| formula | symmetry | case | lab value | functional | remark | theoretical band gap [eV] |
|---|---|---|---|---|---|---|
| tetragonal Rh<sub>6</sub>SnW | P4/mmm, no. 123 | - | - | GGA-PBEsol | - | 0.00 |
| wurtzite AsIn | P6<sub>3</sub>mc, no. 186 | - | AsIn (wurtzite, P63mc): band gap 0.48 eV (nanostructure, 10 K, polarized photocurrent spectroscopy) | HSE | - | 0.44 |
| orthorhombic Hf<sub>2</sub>PtSi<sub>2</sub> | Immm, no. 71 | - | - | GGA-PBEsol | - | 0.00 |
| α-MoO3 | Pnma | - | band gap 2.9 eV (crystalline) | DSH | - | 4.10 |
| tetragonal As<sub>4</sub>Ca<sub>2</sub>Cs<sub>4</sub>MgZn | I-42m, no. 121 | - | - | HSE | - | 1.60 |
| Pb2Fe2OS2F2 | I4/mmm | on the lattice of Ba2Fe2OS2F2 | - | HSE | doubtful | 1.94 |
| LaZnPO | P4/nmm | - | band gap 1.5 eV (approximate) | HSE | - | 1.33 |
| cubic CdF<sub>6</sub>MgRb<sub>2</sub> | Fm-3m, no. 225 | +2.25% (001) biaxial strain, out-of-plane dimension fixed | - | HSEsol | - | 6.96 |
| tetragonal CoPdSn<sub>4</sub> | P4/mmm, no. 123 | - | - | HSE | - | 0.00 |
| orthorhombic Mn<sub>2</sub>Ni<sub>3</sub>RuSc<sub>2</sub> | Fmmm, no. 69 | - | - | PBEsol+DMFT | - | 0.00 |
| orthorhombic GeLuNO<sub>2</sub> | Imma, no. 74 | - | - | TASK | - | 2.74 |
| orthorhombic BaCl<sub>2</sub>O<sub>4</sub>Sb<sub>2</sub>Sr | Amm2, no. 38 | - | - | HSE | - | 4.05 |
| tetragonal Ag<sub>2</sub>Sc<sub>3</sub>Zn | P4/mmm, no. 123 | - | - | r²SCAN | - | 0.00 |
| tetragonal CuGeTi<sub>2</sub> | P4/mmm, no. 123 | +1% (001) biaxial strain, out-of-plane dimension fixed | - | GGA-PBEsol | - | 0.00 |
| trigonal Au<sub>7</sub>Pd<sub>2</sub> | P-31m, no. 162 | - | - | GGA-PBEsol | - | 0.00 |
| kesterite Cu<sub>2</sub>Se<sub>4</sub>SnZn | - | biaxial ε<sub>∥</sub> = +1%, (100) plane | unstrained Cu2Se4SnZn (kesterite, I-4): band gap 1.05 eV (300 K, direct) | HSE | - | 0.88 |
| K3Cd2Cl7 | I4/mmm | - | - | r²SCAN | - | 3.24 |
| triclinic Hf<sub>2</sub>SSe<sub>4</sub>SnTe | P1, no. 1 | - | - | rVV10 | - | 0.00 |
| hexagonal Mn3Ge | P63/mmc | -2.4% biaxial strain in the (11-20) plane | unstrained Mn3Ge (phase not stated): band gap 0 eV (a metal, no gap) | r2SCAN+rVV10 | - | 0.00 |
| monoclinic CdInSSb | Cm, no. 8 | - | - | GGA-PBEsol | - | 0.00 |
| rhombohedral Al<sub>4</sub>AsInSb<sub>4</sub> | R3m, no. 160 | - | - | r2SCANh | - | 0.68 |
| monoclinic BiNa<sub>2</sub>Se<sub>4</sub>Y | P2/m, no. 10 | - | - | SOGGA11 | - | 1.88 |
| orthorhombic CdSe<sub>2</sub>Te<sub>6</sub>Zn<sub>7</sub> | Pmm2, no. 25 | biaxial ε<sub>∥</sub> = +0.8%, (010) plane | - | GGA-PBEsol | - | 0.86 |
| tetragonal Pd<sub>2</sub>ReTi<sub>3</sub> | P4/mmm, no. 123 | - | - | r²SCAN | - | 0.00 |